Simulation summary

| crystal | symmetry | system | functional | remark | result | measured |
|---|---|---|---|---|---|---|
| cubic ordered Mg$_{0.75}$Hg$_{0.25}$Se | P$\bar{4}$3m | - | r2SCAN+rVV10 | - | ρ 4.58 g/cc; E$_{hull}$ (compound itself excluded from the hull) 31 meV atom⁻¹; E$_{coh}$ 3.26 eV/atom | - |
| trigonal Ag$_{2}$SnCl$_{6}$ | P$\bar{3}$1m | - | r2SCAN+rVV10 | - | formation energy from the elements -1.0 eV/atom | - |
| WReSi2 | P-6m2 | - | r²SCAN | - | volume per atom 14 Å³/atom | - |
| rhombohedral Li$_{2}$Sr$_{2}$Ca$_{2}$Ge$_{2}$Te$_{4}$Se$_{3}$ | R$\bar{3}$m | - | r2SCAN+rVV10 | - | volume per atom 27 Å³/atom | - |
| CsGaSb4(101) surface | Pnma | - | r2SCAN+rVV10 | - | specific surface energy 0.5 J/m² | - |
| Co4Sb9As3 | R3 | (11-20) surface, no spin | r2SCAN+rVV10 | may be polar | specific surface energy 1.2 J/m² | - |
| tetragonal Sc$_{5}$CN$_{4}$ | I4/m | - | anisotropic Eliashberg theory in r2SCAN | - | r2SCAN superconducting critical temperature from the anisotropic Eliashberg equations with any spin–orbit coupling (SOC) correction applied 0.0 K | - |
| tetragonal Zn$_{5}$Be$_{3}$Te$_{8}$ | P$\bar{4}$ | - | Meep, on r2SCAN with the gap of HSE06 | - | flat-lens zone efficiency η under 633 nm illumination 79 % | - |
| tetragonal BeInGaSnAs$_{4}$ | I$\bar{4}$ | (121) surface | r²SCAN | - | specific surface energy 0.8 J/m² | - |
| orthorhombic Ac$_{3}$RhO$_{7}$ | Cmcm | - | HSE | - | computed energy gap 1.1 eV | - |
| TaMoRe2 | Fm-3m | - | r²SCAN | - | computed energy gap 0.0 eV | - |
| 1T'-molybdenum ditelluride | - | - | vdW-DF3-opt2 | - | formation energy from the elements -0.2 eV/atom | formation enthalpy = -84 kJ/mol (powder, 298.15 K, quoted from O'Hare and Hope) |
| trigonal ordered Sn$_{0.75}$Ge$_{0.25}$S$_{2}$ | P$\bar{3}$m1 | - | HSE06+D3 | - | computed energy gap 1.9 eV | - |
| cubic rhodium(III) oxide | Ia$\bar{3}$ | - | DD-RSH-CAM with spin-orbit coupling | - | computed energy gap 1.9 eV | Rh2O3 (Rh2O3-I, corundum, R-3c): optical gap = 1.22 eV (indirect, weak transition near 830 nm, reflectance) |
| trigonal Sc$_{2}$WO$_{6}$ | P321 | - | r2SCANh | - | formation energy from the elements -3.2 eV/atom | - |
| cubic Nb$_{6}$InSb | Pm$\bar{3}$ | (201) surface | r²SCAN | - | specific surface energy 2.0 J/m² | - |
| orthorhombic CsSbTeO$_{6}$ | Imma | temperature: 300, bands: hse06, carriers: electrons, doping: 19 | r2SCAN's bands fitted to HSE06's (with spin-orbit coupling) | - | electronic band gap used (HSE06 hybrid functional, spin-orbit effects included) 2.63 eV | - |
| monoclinic Se$_{5}$S | C2 | temperature: 600, bands: hse06, carriers: holes, doping: 19 | r2SCAN's bands fitted to HSE06's (with spin-orbit coupling) | - | electronic band gap used (HSE06 hybrid functional, spin-orbit effects included) 1.78 eV | - |
| rhombohedral Ba$_{5}$In$_{2}$Se$_{6}$ | R$\bar{3}$m | - | r²SCAN | - | ρ 5.09 g/cc; E$_{hull}$ (compound itself excluded from the hull) 30 meV atom⁻¹; E$_{coh}$ 4.23 eV/atom | - |
| Dy6MgSc2HfS14 | P2/m | U: 5, valence: 3 | r2SCAN+U, with Dy³⁺ and U = 5 eV | - | band gap calculated using r²SCAN+U with explicit 4f electrons 0.00 eV | - |
| hexagonal calcium oxide | P6$_{3}$/mmc | - | r²SCAN | - | ρ 2.84 g/cc; E$_{coh}$ 5.58 eV/atom | CaO (Fm-3m): cohesive energy = 1062 kJ/mol (standard enthalpy of atomization); CaO (cubic, Fm-3m): density = 3300 kg/m³ (293 K) |
| Be2SiO4 | I-42d | temperature: 300 | Boltzmann equation in the hybrid HSE06 | - | mean phonon thermal conductivity at 300 K from Boltzmann transport with the HSE06 hybrid functional 84.73 W/mK; HSE06 lattice thermal conductivity along the least conductive direction at 300 K 83.6 W/mK; max-to-min anisotropy ratio of the phonon thermal conductivity at 300 K from HSE06 BTE calculations 1.02; mean relative phonon linewidth at 300 K (BTE, HSE06) 0.31 %; proportion of lattice thermal conductivity due to interband phonon tunnelling at 300 K (Boltzmann transport, HSE06) 0.80 % | - |
| tetragonal NaInGeSiAs$_{4}$ | I$\bar{4}$ | - | r2SCAN+rVV10 | - | formation energy from the elements -0.2 eV/atom | - |
| cubic ZrAuTl | F$\bar{4}$3m | temperature: 300 | Boltzmann equation in r2SCAN | - | mean phonon thermal conductivity at 300 K calculated with the r2SCAN functional 8.94 W/mK; lattice thermal conductivity along the least conductive direction at 300 K (BTE, r2SCAN) 8.94 W/mK; anisotropy factor κ$_{lat}$(max)/κ$_{lat}$(min) at T = 300 K from the BTE with the r2SCAN meta-GGA 1.00; average frequency-normalised phonon linewidth at 300 K (Boltzmann transport, r2SCAN) 1.10 %; fraction of the phonon thermal conductivity carried by interband tunneling at 300 K (r2SCAN BTE) 1.00 % | - |
| monoclinic MgBe$_{3}$Ge$_{4}$S$_{8}$Cl$_{8}$ | Cc | - | r²SCAN | - | volume per atom 25 Å³/atom | - |
| alpha-NbO2 | I41/a | - | Boltzmann equation in r2SCAN | - | fraction of the phonon thermal conductivity carried by interband tunneling at 300 K (r2SCAN BTE) 18.31 %; r2SCAN average phonon linewidth-to-frequency ratio at 300 K 2.4 % | - |
| rhombohedral Y$_{2}$IrAlH$_{12}$ | R3m | - | r2SCANh | - | computed energy gap 3.7 eV | - |
| orthorhombic Tl$_{2}$SnTeS$_{2}$ | Pnma | - | r2SCAN+rVV10 | - | volume per atom 30 Å³/atom | - |
| La4As2O4S5 | P1 | (001) surface | r2SCAN+rVV10 | may be polar | specific surface energy 0.6 J/m² | - |
| cubic KAcTe$_{2}$ | Fd$\bar{3}$m | - | HSE | - | computed energy gap 2.4 eV | - |
| tetragonal Tl$_{3}$VO$_{5}$ | P4/nmm | - | r2SCAN+U | - | net spin moment 0.0 μB/atom | - |
| tetragonal Cu$_{3}$Ag | P4/nmm | - | r²SCAN | - | shear elastic modulus 34 GPa; E-modulus 94 GPa | - |